{"formula": "tetragonal Mg3Au4Zn", "sg": "P4/mmm", "xc": "DFT-PBEsol", "formation enthalpy [eV per atom]": -0.5}
{"formula": "WMoSSe3", "sg": "Pmc21", "xc": "rVV10", "formation enthalpy [eV per atom]": -0.6}
{"formula": "tetragonal Zr5Al3", "sg": "I4/mcm", "xc": "DFT-HSE06", "remark": "doubtful: it includes the strain energy of another functional's geometry", "formation enthalpy [eV per atom]": -0.4, "experiment": "formation enthalpy -384 kJ/mol (Knudsen effusion)"}
{"formula": "orthorhombic ZrCoGe", "sg": "Pnma", "xc": "DFT-r2SCAN", "formation enthalpy [eV per atom]": -0.7}